First-principles data

PBEsol run on orthorhombic Ge2N2O in Cmc2_1, no. 36 finished: CBM effective mass = 0.33 m_e
PBEsol run on cubic calcium bromide in Fm-3m, no. 225 finished: volume = 29.1 Å3/atom; vs observed: CaBr2 (Pnnm): volume 32.74 Å³/atom (diffraction)
PET-OMAD-S (machine-learned potential) run on orthorhombic MgZnHgTe3 in Imm2, no. 44 finished: E_form = -0.44 eV per atom
PW91 run on Nb2Mo2W2IrPt in P1, 2 + 2 superlattice (remark: doubtful: it includes the strain energy of another functional's geometry) finished: E_form = -0.18 eV per atom
PBEsol run on tetragonal Fe3Ni in P4/mmm, no. 123 finished: electronic density of states near the Fermi level (within about 0.4 eV) = 1.097 states/eV per atom, electron spin polarization in an energy window around EF = -47.04 %, largest local spin magnetic moment μ_spin = 2.592 Bohr magnetons
WC run on trigonal Cu6GaSn in P-3m1, no. 164, superlattice period 2 + 2 finished: E_form = -0.05 eV per atom
PBEsol run on monoclinic ZrSnS3Te in P2_1, no. 4, superlattice period 4 + 4 finished: volume = 30.5 Å3/atom
PBEsol run on hexagonal MgCu2Si in P6_3/mmc, no. 194 finished: electronic density of states near the Fermi level (within about 0.4 eV) = 0.204 states/eV per atom